DFT results

## hexagonal Ba$_2$Be$_3$O$_4$Te in P6$_3$/mmc, No. 194
DFT (PBE) results
volume per atom: 20.3 A^3/atom

## rhombohedral KPrTe$_2$ in R$\bar{3}$m, No. 166
DFT (PBE) results
volume per atom: 38.7 A^3/atom
experimental value: volume 37.21 Å³/atom (diffraction)

## cubic CsSb$_{12}$V$_4$ in Im$\bar{3}$, No. 204
DFT (r2SCAN) results
volume per atom: 27.1 A^3/atom

## rhombohedral Pb$_2$Sn$_3$Te$_5$ in R3m, No. 160
DFT (r2SCAN) results
volume per atom: 33.7 A^3/atom

## tetragonal potassium dioxide
DFT (r2SCAN) results
volume per atom: 16.5 A^3/atom
experimental value: volume 18.16 Å³/atom (diffraction)

## tetragonal PdO in P42/mmc, no spin
DFT (r2SCAN) results
volume per atom: 12.5 A^3/atom
experimental value: PdO (P42/mmc): volume 12.23 Å³/atom (diffraction)

## WCoSi in Cmcm
r²SCAN+rVV10 results
volume per atom: 11.9 A^3/atom

## orthorhombic Eu$_4$NiPt$_3$ in Pmm2, No. 25
DFT (r2SCAN) results
volume per atom: 24.0 A^3/atom

## monoclinic ClS$_3$ in C2/m, No. 12
r²SCAN+D3 results
volume per atom: 26.3 A^3/atom

## MgMoN2 in R3m
DFT (r2SCAN) results
volume per atom: 9.7 A^3/atom
experimental value: MgMoN2 (P63/mmc): volume 9.68 Å³/atom (298 K, diffraction)

## tetragonal Cl$_5$Cs$_2$Mn in P4/mmm, No. 123
r²SCAN+U results
volume per atom: 33.9 A^3/atom

## hexagonal TiTe (titanium monotelluride) in P6$_3$/mmc, No. 194
DFT (r2SCAN) results
volume per atom: 23.2 A^3/atom
experimental value: volume 20.34 Å³/atom (diffraction)

## KPbBi in Imm2
DFT (r2SCAN) results
volume per atom: 36.5 A^3/atom

## monoclinic Ag$_2$AsIrO$_6$ in C2/m, No. 12
DFT (r2SCAN) results
volume per atom: 13.3 A^3/atom

## orthorhombic CoB (cobalt monoboride) in Pnma, No. 62
DFT (PBE) results
volume per atom: 7.7 A^3/atom
experimental value: volume 7.86 Å³/atom (diffraction)

## cubic Cs$_2$F$_6$ScTl in Fm$\bar{3}$m, No. 225
DFT (r2SCAN) results
volume per atom: 20.6 A^3/atom

## rhombohedral F$_6$ReV in R$\bar{3}$, No. 148
DFT (PBE) results
volume per atom: 15.1 A^3/atom

## tetragonal BeGdNi$_8$Si$_4$ in I4/mcm, No. 140
DFT (r2SCAN) results
volume per atom: 11.8 A^3/atom

## monoclinic PtSc$_4$Te$_5$ in C2/m, No. 12
optB86b-vdW results
volume per atom: 27.6 A^3/atom

## tetragonal Ba$_2$Cu$_2$Eu$_2$O$_{11}$Ti$_2$ in P4/mmm, No. 123
DFT (r2SCAN) results
volume per atom: 12.5 A^3/atom
experimental value: volume 12.52 Å³/atom (diffraction)

## orthorhombic AsBaMnSb in Imm2, No. 44
DFT (r2SCAN) results
volume per atom: 28.2 A^3/atom

## orthorhombic BaMnO$_2$ in Pna2$_1$, No. 33
r²SCAN+U+rVV10 results
volume per atom: 17.8 A^3/atom

## Li5Mn3P4 in Pban
DFT (r2SCAN) results
volume per atom: 16.2 A^3/atom

## cubic K$_3$VS$_4$ (potassium tetrathiovanadate(V)) in I$\bar{4}$3m, No. 217
DFT (PBE) results
volume per atom: 29.0 A^3/atom
experimental value: K3VS4 (Pnma): volume 27.56 Å³/atom (diffraction)